Calculated properties

With MACE-MPA-0 (machine-learned potential), we obtain for Ni3Ag3Ga2 (space group Pmmm) a volume of 14.3 Å³ per atom.

Experiment gives CoAs (Pnma) a volume of 13.52 Å³/atom (diffraction). With SevenNet-l3i5 (machine-learned potential), we obtain for CoAs (space group Pnma) a volume of 13.4 Å³ per atom.

In experiments on TaVO5 (Pnma), the volume is 16.19 Å³/atom (diffraction). With DFT (PBE), we obtain for TaVO5 (space group Pm) a volume of 12.9 Å³ per atom.

Measurements on Al2Cu (I4/mcm) at ambient pressure find a volume of 14.96 Å³/atom (diffraction). With EAM (force field), we obtain for fluorite-type Al2Cu (pressurized to 5 GPa) a volume of 16.2 Å³ per atom.

When GaAs (F-43m) is measured, the volume is 22.59 Å³/atom (diffraction). With PET-OMat-S (machine-learned potential), we obtain for wurtzite gallium monoarsenide (space group P63mc) a volume of 23.8 Å³ per atom.

Experiment gives TiS (R-3m) a volume of 14.86 Å³/atom (diffraction). With DFT (PBE), we obtain for TiS (space group Fm-3m) a volume of 15.3 Å³ per atom.

Measurements on InGaO3 (P63/mmc) find a volume of 11.42 Å³/atom (diffraction). With DFT (PBE), we obtain for InGaO3 (space group Cm) a volume of 12.7 Å³ per atom.

Calculations on Hg4ZnS5 (space group R3m) ((10-10) in-plane biaxial strain of -2.4%) with PBE+D3 yield a volume of 24.3 Å³ per atom.

Calculations on Zn7S4Se3 (space group R3m) (-1.2% biaxial strain in the (0001) plane) with optB88-vdW yield a volume of 21.6 Å³ per atom.

Calculations on In6GaAlN8 (space group Pm) with GFN1-xTB (tight binding) yield a volume of 16.1 Å³ per atom.

Calculations on Ge3Si2C (space group P3m1) with PET-OMat-S (machine-learned potential) yield a volume of 18.6 Å³ per atom.

Calculations on Ni4GeSi (space group P-6m2) (at 5 GPa) with PET-MAD-S 1.6 (machine-learned potential) yield a volume of 10.8 Å³ per atom.

Measurements on Ni (Fm-3m) find a volume of 10.94 Å³/atom (diffraction). With DFT (PBEsol), we obtain for hcp nickel a volume of 10.4 Å³ per atom.

With EAM (force field), we obtain for Co2PdNi (space group P21/m) a volume of 12.2 Å³ per atom.

Calculations on FeCuIr4Se8 (space group F-43m) (uniaxial strain ∥ [001]: +1%) with DFT (PBE) (remark: not the ground state) yield a volume of 20.5 Å³ per atom.

With DFT (PBEsol), we obtain for TiCr3O6 (space group R3) (uniaxial strain ∥ [1-100]: -1%) a volume of 9.5 Å³ per atom.